Compound, Symmetry, Case, Theory, Remark, Result, experimental value
In2Au3As5, R3m, on the lattice of In2Au3Sb5, HISS, -, calculated bandgap 0.00 eV, -
tetragonal Fr2PbCl4, I4/mmm, -, HSE06, -, V/N 41.3 A^3/atom, -
triclinic Na2La4Ta2S11O, P1, at 4.5 GPa, r²SCAN, -, V/N 21.2 A^3/atom, -
triclinic BaSiTe3, P-1, -, HSE06, -, calculated bandgap 1.80 eV, -
FeV, Pm-3m, -, PBEsol, -, V/N 11.4 A^3/atom, volume 12.32 Å³/atom (diffraction)
orthorhombic LaAuS2, Pnnm, -, HSE06, -, calculated bandgap 2.42 eV, -
tetragonal ordered Mg0.5Zn0.5O, I41/amd, on the lattice of MgNiO2, OFR2, -, calculated bandgap 2.23 eV, Mg0.5Zn0.5O (alloy): band gap 4.5 eV (film)
InTe, Fm-3m, -3% uniaxial strain along [111], r²SCAN, -, V/N 29.9 A^3/atom, unstrained InTe (Fm-3m): volume 29.22 Å³/atom (diffraction)
hexagonal ScInCO, P63mc, -, LDA, -, ΔH_f -1.24 eV per atom, -
CrB-type CaSi, -, -, SevenNet-0 (machine-learned potential), -, V/N 23.7 A^3/atom, volume 24.22 Å³/atom (diffraction)
orthorhombic Ti2Si3C5, Imm2, -, PET-OMat-S (machine-learned potential), -, wavenumber of the lowest-lying optical phonon at the Brillouin zone centre (negative if imaginary) 156.4 cm⁻¹, -
orthorhombic Cd2MgSeTe2, Imm2, -, LDA, -, isotropic aggregate V_S 1.682 km s⁻¹; elastic Debye temperature θ_D 180.8 K, -
tetragonal WPt2Cu, P4/mmm, -, PBEsol, -, direction-averaged ρλ 9.954 10⁻¹⁶ Ω m²; basal-plane ρλ 9.390 10⁻¹⁶ Ω m²; ρ_0 × λ (∥ c) 11.31 10⁻¹⁶ Ω m²; Poisson's ratio from the Hill-averaged bulk and shear moduli 0.298; longitudinal wave velocity of the polycrystalline aggregate 4.733 km s⁻¹; isotropic aggregate V_S 2.538 km s⁻¹, -
hexagonal LaIrGe, P-6m2, -, PBEsol, -, electronic density of states near the Fermi level (within about 0.2 eV) 0.923 states/eV per atom; average band velocity magnitude at E_F 3.255 10⁵ m/s; intraband plasma frequency ω_p (isotropic average) 4.001 eV; Drude ħω_p (ab-plane component) 4.177 eV; Drude ħω_p (c-axis component) 3.622 eV; direction-averaged ρλ 13.19 10⁻¹⁶ Ω m², -
Ti2Ag4Ni2B, I4/mmm, -, HSE06, -, V/N 15.3 A^3/atom, -
rhombohedral ZnGePAs, R3m, at 4 GPa, r2SCAN+SOC, -, electronic density of states near the Fermi level (within about 0.2 eV) 0.039 states/eV per atom, -
cubic KNaCdSn, F-43m, -, PET-OMat-S (machine-learned potential), without LO-TO splitting, ω_max(Γ) 150 cm⁻¹, -
Au5Sn, R32, at 20 GPa, PBEsol, -, wavenumber of the lowest-lying optical phonon at the Brillouin zone centre (negative if imaginary) 57.64 cm⁻¹, -
tetragonal ordered Hf0.5Ti0.5C, P4/mmm, -, PET-OMAD-S (machine-learned potential), without LO-TO splitting, ω_max(Γ) 646 cm⁻¹, -
rhombohedral HfSe2, R-3m, -, GW (G0W0@HSE06), -, calculated lowest direct bandgap 2.642 eV, "HfSe2 (1T, P-3m1): smallest direct gap 2.02 eV (reflectivity)"
orthorhombic Cu2SiSe2Te, Imm2, -, optB88-vdW, -, V/N 23.6 A^3/atom, -
BeCdHg3S5, R3m, -, SevenNet-l3i5+D3(BJ) (machine-learned potential), -, V/N 23.3 A^3/atom, -
hexagonal K3P, P63/mmc, -, PBEsol, -, Hill-averaged shear modulus G_H 6.96 GPa; isotropic Young's modulus in the Voigt–Reuss–Hill (VRH) scheme 18.17 GPa; C11 26.39 GPa; C12 14.97 GPa; C13 5.32 GPa, -
rhombohedral Lu2BiSbO6, R3, +1% biaxial strain in the (0001) plane, PBEsol, doubtful, c-axis lattice parameter 14.92 Å; lattice strain perpendicular to the (0001) planes -0.036 %, -
trigonal LiAlSe2, P-3m1, -, HSE06, -, calculated bandgap 2.64 eV, "LiAlSe2 (Pna21): band gap 3.6 eV (powder, optical band gap)"
monoclinic Ca4PtPd, C2/m, -, PET-OMat-S (machine-learned potential), -, ΔH_f -0.52 eV per atom, -
BaTiNb2O8, P-3m1, +3% uniaxial strain along [11-20], r²SCAN, -, wavenumber of the lowest-lying optical phonon at the Brillouin zone centre (negative if imaginary) -28.78 cm⁻¹; average ε_∞ 3.875; isotropically averaged refractive index n(λ → ∞) 1.969, -
rhombohedral Li4SrSb2, R-3m, -, PBEsol, -, calculated bandgap 0.59 eV, -
monoclinic ordered Rb0.5K0.5O, C2/c, +2.25% uniaxial strain along [001], PET-MAD-S 1.6+D3(BJ) (machine-learned potential), without LO-TO splitting, ω_max(Γ) 877 cm⁻¹, -
trigonal In6NP4As, P3m1, at 2 GPa, GFN1-xTB (tight binding), -, V/N 24.5 A^3/atom, -
antiperovskite Sr3SnO, -, +2.4% biaxial strain in the (001) plane, r²SCAN, -, mass per unit volume 4.674 g/cm^3; mean NN distance 2.803 Å; shortest Sn–neighbor distance in the first coordination shell 3.662 Å; longest Sn–X distance (X = first-shell neighbor) 3.727 Å; lattice strain perpendicular to the (001) planes -1.203 %, "unstrained Sr3SnO (perovskite type, Pm-3m): density 4.78 g/cm³"
monoclinic Au2AgZn, C2/m, -, LDA, -, electronic density of states near the Fermi level (within about 0.2 eV) 0.279 states/eV per atom; average band velocity magnitude at E_F 10.57 10⁵ m/s, -